With PBE, we obtain for a neutral N vacancy in BN (F-43m) (32-atom cell, B-rich) a formation energy of 5.39 eV.

With rev-vdW-DF2, we obtain for substitutional tantalum on the niobium site (TaNb) in Nb1 Se3 Te1 W1 (P3m1) (substitution level 1/4) (remark: doubtful: it includes the strain energy of another functional's geometry) a substitution energy of 0.18 eV.

With RPBE, we obtain for substitutional boron on the carbon site (BC) in C2 Nb4 P1 S1 (P-6m2) (+2.4% biaxial strain in the (0001) plane, 1/8 doping) (remark: doubtful: it includes the strain energy of another functional's geometry) a substitution energy of -0.32 eV.

With LDA, we obtain for substitutional nitrogen on the oxygen site (NO) (site 3 of 3) in alpha-CdSO4 (Pmn21) (substitution level 1/16) a net spin moment of the cell of 1 μB and a largest spin moment on one atom of 0.813 μB.

With PBEsol, we obtain for C3 Hf2 Ta1(001) surface (I4/mmm) (13.6-Å-thick slab) a surface energy of 1.90 J/m².

With MACE-MPA-0 (machine-learned potential), we obtain for orthorhombic PdGe a formation energy of -0.46 eV per atom.

Calculations on Ag1 F2 H1(11-20) surface (R-3m) (3.7-Å-thick slab) with HSE03 yield a theoretical smallest direct gap of 4.161 eV.

Calculations on Cu3Ti-type Cu3Sn(100) surface (4.3-Å-thick slab) with r²SCAN+rVV10 (remark: doubtful: it includes the strain energy of another functional's geometry) yield a surface energy of 1.21 J/m².

Calculations on ZrS3 (P21/m) (under +2% of biaxial strain in the (001) plane) with B3LYP yield a theoretical widest gap near the Fermi level of 2.606 eV and a theoretical gap between filled and empty levels of 2.606 eV. As measured, unstrained ZrS3 (P21/m) has a band gap of 2.0 eV (roughly, at an unstated temperature).

Calculations on Hf5 N8 Si1 (F-43m) with PBEsol yield a lattice constant a of 8.799 Å.

With PET-OMat-S (machine-learned potential), we obtain for Cr2 Te3 (R-3) a bulk modulus of 34 GPa.

Calculations on Al4 Ba1 Ge4 Zr1 (P2/m) with r²SCAN+rVV10 yield a density of states within about 0.4 eV of the Fermi level of 0.362 states/eV per atom.